| compound | space group | system | functional | remark | result | measured |
|---|---|---|---|---|---|---|
| matlockite-type SrFCl | - | - | LDA (VWN) | - | m_e* 0.54 m_0 | - |
| ordered Hf0.25Zr0.375Ti0.375N | P2/m | - | PBEsol | - | mean density of states in a window of roughly ±0.4 eV centred on E_F 0.359 states/eV per atom | - |
| InGaSe2 | - | sheet, +2% biaxial strain in its plane | MACE-MPA-0 (machine-learned potential) | - | E_strained − E_unstrained 6.290 meV/atom; mean normal membrane stress (tension positive) 1.405 N/m | - |
| AlB7N8 | P-6m2 | pressure: 1.5 GPa | HSE06@PBE | - | calculated E_g 3.9 eV | - |
| HfZrTiSiO8 | P2 | +2% equibiaxial strain in (100) | r2SCAN | - | E_strained − E_unstrained 6.832 meV/atom; direction-averaged in-plane stress σ_ip (positive for tension) 4.749 GPa | - |
| BaMnSb2 (barium manganese antimonide) | I4/mmm | +0.5% equibiaxial strain in (001) | PBE | - | unit-cell edge length a 4.482 Å; lattice parameter c 24.44 Å; theoretical density 5.897 g/cc; average nearest-neighbor distance ⟨d_NN⟩ 3.057 Å; minimum first-shell coordination distance d_min of Sb 2.739 Å; maximum distance from Sb to its first-shell neighbors 3.169 Å | unstrained BaMnSb2 (D023, I4/mmm): a = 4.53, c = 24.34 Å |
| Ge2SiN4 | P21/m | -1.5% equibiaxial strain in (001) | LDA | - | V/N 11 Å^3/atom | - |
| δ-NbNi3 | - | +1.2% equibiaxial strain in (010) | vdW-DF-cx | - | V/N 12 Å^3/atom | unstrained NbNi3 (Pmmn): volume = 12.32 Å³/atom (diffraction) |
| ordered Ge0.125Si0.875C | P3m1 | uniaxial strain ε = +2% along [0001] | rVV10 | doubtful: the result may have an error that comes from the set-up or the analysis | m_e* 0.37 m_0 | - |
| TiSiO4 (titanium orthosilicate) | Cmmm | -0.75% equibiaxial strain in (010) | PET-OMat-S (machine-learned potential) | - | lowest zone-center optical phonon frequency (negative if imaginary) 129.2 cm^-1 | - |
| CSi3 | P-4m2 | - | LDA | - | V/N 14 Å^3/atom | - |
| Hf3Ge3N8 | Imm2 | - | r²SCAN+D3(BJ)-ATM | - | static dielectric constant ε_0 27 | - |
| LuTaO4 (lutetium tantalate) | P2/c | - | PBEsol | doubtful: it relaxed to a cell whose proportions differ from the given one's by over 8% | E_f -3.4 eV atom⁻¹ | - |
| GaSb3SeTe5 | - | isolated sheet | GLLB-SC | - | calculated min. direct gap 0.774 eV | - |
| PrLiOS | P4/nmm | - | CHGNet 0.3.0 (machine-learned potential) | without LO-TO splitting | highest Γ-point phonon frequency 417 cm^-1 | - |
| L12 PtNi3 | - | pressure: 6 GPa | PBE | - | mean density of states in a window of roughly ±0.2 eV centred on E_F 1.608 states/eV per atom; mean Fermi velocity ⟨v_F⟩ 2.546 10⁵ m/s; spin polarization around the Fermi energy -64.39 %; highest spin magnetic moment among all atomic sites 0.700 μB; free-carrier plasma energy averaged over all directions 6.533 eV; direction-averaged ρλ 4.725 10⁻¹⁶ Ω m² | - |